DFT results

[DFT-PBEsol] TiSO5 [Pnma, orthorhombic]: mean atomic volume = 13.7 Å3/atom; vs measured: volume = 12.95 Å³/atom (298 K, diffraction)
[RPBE] InScLu2N4 [I-4m2, tetragonal], -2.25% biaxial strain in the (110) plane: mean atomic volume = 12.9 Å3/atom
[DFT (LDA)] GaSe [P63/mmc, hexagonal], started as NiAs type: mean atomic volume = 19.7 Å3/atom; vs measured: GaSe (P-6m2): volume = 24.14 Å³/atom (diffraction)
[MACE-MPA-0+D3(BJ) (machine-learned potential)] Na3As-type Li3P, -0.5% biaxial strain in the (11-20) plane: mean atomic volume = 13.5 Å3/atom; vs measured: unstrained Li3P (P63/mmc): volume = 14.63 Å³/atom (167 K, diffraction)
[PET-OMAD-S (machine-learned potential)] Al2InAsP2 [Cm, monoclinic]: mean atomic volume = 22.7 Å3/atom
[r2SCAN+D3(BJ)] Al3B5N8 [P3m1, trigonal]: mean atomic volume = 10.1 Å3/atom
[PET-OMat-S (machine-learned potential)] Ni8PtFe3 [Pmmm, orthorhombic], +3% biaxial strain in the (100) plane: mean atomic volume = 11.8 Å3/atom
[EAM (force field)] Ni6WTa [P-6m2, hexagonal], -1.6% biaxial strain in the (0001) plane: mean atomic volume = 11.5 Å3/atom
[rigid-ion Morse (force field)] ZrSnSr2O6 [P4/mmm, tetragonal]: mean atomic volume = 14.0 Å3/atom
[PET-OMat-S (machine-learned potential)] Zr2TiMoSi8 [P2], +1% uniaxial strain along [100]: mean atomic volume = 15.3 Å3/atom
[rev-vdW-DF2] HgK4P2 [R-3m, rhombohedral]: mean atomic volume = 35.4 Å3/atom; vs measured: volume = 35.78 Å³/atom (diffraction)
[DFT-PBE] rock-salt YS [Fm-3m]: mean atomic volume = 21.1 Å3/atom; vs measured: volume = 20.65 Å³/atom (diffraction)
[DFT-PBEsol] Al6Se7 [P21/m, monoclinic]: mean atomic volume = 20.6 Å3/atom
[PBE+U] Rb3Gd2Cl9 [P-3m1]: mean atomic volume = 34.1 Å3/atom
[DFT-PBEsol] pyrite-type CdS2 [Pa-3, cubic], +3% uniaxial strain along [111]: mean atomic volume = 20.9 Å3/atom
[DFT (LDA)] CdGeP2 [R3m], at 12 GPa: mean atomic volume = 19.7 Å3/atom; vs measured: CdGeP2 (I-42d) at ambient pressure: volume = 22.15 Å³/atom (diffraction)
[MACE-MPA-0 (machine-learned potential)] hcp Cu: mean atomic volume = 12.0 Å3/atom; vs measured: Cu (Fm-3m): volume = 11.81 Å³/atom (diffraction)
[DFT-PBEsol] FeNi4CuS8 [F-43m, cubic]: mean atomic volume = 14.5 Å3/atom
[DFT-PBEsol] Cd4Sc [I4/m, tetragonal]: mean atomic volume = 20.8 Å3/atom
[MACE-MPA-0 (machine-learned potential)] TiNbCN [P3m1, trigonal]: mean atomic volume = 10.8 Å3/atom
[MEAM (force field)] Ni5Fe3Mn2 [P2/m, monoclinic], -1.5% biaxial strain in the (001) plane (remark: doubtful: it relaxed to a cell whose proportions differ from the given one's by over 8%): mean atomic volume = 11.4 Å3/atom
[PET-OMAD-S (machine-learned potential)] Co3Ta [R-3m, rhombohedral]: mean atomic volume = 11.5 Å3/atom; vs measured: volume = 12.21 Å³/atom (diffraction)
[DFT-PBEsol] Sn5Ge11 [P3m1], at 3 GPa: mean atomic volume = 25.2 Å3/atom
[MACE-MPA-0 (machine-learned potential)] Co2LiO3 [C2/c, monoclinic]: mean atomic volume = 9.2 Å3/atom